DFT results

## HfZr3Pb2As2 in P3m1
HSEsol results
volume per atom: 21.9 Å³/atom

## V4W in R-3m
DFT (LDA) results
DOS within ~0.2 eV of E_F: 1.440 states/eV per atom

## VNb2TaSi4 in Pmmm, at 12 GPa
DFT-r2SCAN results
a-axis lattice constant: 3.413 Å
cell parameter along the b axis: 4.427 Å
cell length c: 7.457 Å
volumetric mass density: 7.813 g/cm^3
mean NN distance: 2.509 Å

## Cs1 H4 Pt1 Rb1 in I-4m2, no. 119
PET-OMat-S (machine-learned potential) results
compression modulus: 12 GPa

## Y4PdCu2Zn in R-3m
vdW-DF-cx results
formation energy: -0.43 eV per atom

## O2 Pb1 in Pnma, no. 62, biaxially strained by +0.75% in the (010) plane
DFT-r2SCAN results
volume per atom: 13.5 Å³/atom
lab value: unstrained O2 Pb1 (P42/mnm): volume 13.88 Å³/atom (diffraction)

## Cr1 Cs1 O6 S1 in P312, no. 149, moments aligned ↑↑↓
PBEsol+U results
maximum local spin moment: 1.135 μB
total energy with respect to the solution started from parallel spins: -4.399 meV per Cr atom

## PbI2, sheet
WC results
average electron effective mass: 0.25 m_e

## Al1 Pd12 Ti1 V2 in I4/mmm, no. 139
r2SCAN-L results
net magnetic moment μ: 0.14 Bohr magnetons per atom

## Ag1 P1 Pt5 in P4/mmm, no. 123
PET-OMat-S (machine-learned potential) results
formation energy: -0.20 eV per atom

## In1 Pb1 S3 in C2/m, no. 12
vdW-DF-cx results
DOS within ~0.2 eV of E_F: 0.118 states/eV per atom

## F1 I1 Te1 Zr1 in R3m, no. 160, at the lattice parameters of ZrTeHI
r2SCAN+D3(BJ) results
elastic modulus C13: 22.22 GPa
elastic modulus C33: 61.05 GPa
elastic modulus C44: 10.48 GPa
VRH Poisson's ratio: 0.326

## N in P21, no. 4, P = 4 GPa
optB88-vdW results
theoretical E_g: 5.77 eV
lab value: N2 (Pa-3): optical gap 8.5 eV (film, 6 K, VUV absorption)

## Ca1 Hf1 La2 O6 in R-3, no. 148
DFT-PBEsol results
volume per atom: 14.5 Å³/atom

## B2 Fe2 Mn1 in P4/mbm, no. 127
DFT-r2SCAN results
remark: doubtful
min. optical phonon freq. at Γ (imag. as negative): 210.9 cm⁻¹

## Hg1 O1 in P3221, no. 154, biaxially strained by +1.5% in the (10-10) plane
vdW-DF-C09 results
remark: doubtful
reciprocal of the direction-averaged inverse hole effective mass: 1.149 m_e

## Cs1 Se3 in P-1, no. 2, at the lattice parameters of CsS3
vdW-DF2 results
average electron effective mass: 0.68 m_e

## ordered In0.5Al0.5S0.25Te0.75 in P3m1, no. 156
vdW-DF-cx results
average electron effective mass: 0.15 m_e

## Sn5C3Ge2 in P3m1
PET-MAD-S 1.6 (machine-learned potential) results
Hill shear modulus: 41.93 GPa
modulus of elasticity (Hill average): 107.3 GPa
elastic modulus C11: 131.9 GPa
elastic modulus C12: 47.48 GPa
elastic modulus C13: 49.56 GPa
elastic modulus C33: 179.2 GPa

## Cu1 Pt1 Sc1 Sn1 in F-43m, no. 216
DFT-PBEsol results
compression modulus: 140 GPa

## Hf1 Se4 Sr2 in I4/mmm, no. 139
DFT-HSE06 results
volume per atom: 29.3 Å³/atom

## Mg3 Pb4 S7 in R-3m, no. 166, P = 3 GPa
DFT-r2SCAN results
a-axis lattice constant: 3.894 Å
cell length c: 69.33 Å
volumetric mass density: 6.162 g/cm^3
mean NN distance: 2.767 Å
minimum first-shell coordination distance d_min of S: 2.627 Å
longest S–neighbour distance in the first coordination sphere: 2.929 Å

## Magnéli phase V9O17, +1.5% biaxial strain in (001), no Poisson relaxation
DFT-HSE06 results
net magnetic moment μ: 0.42 Bohr magnetons per atom

## dhcp Co
MACE-MPA-0 (machine-learned potential) results
volume per atom: 10.9 Å³/atom
lab value: Co (Fm-3m): volume 11.13 Å³/atom (291 K, diffraction)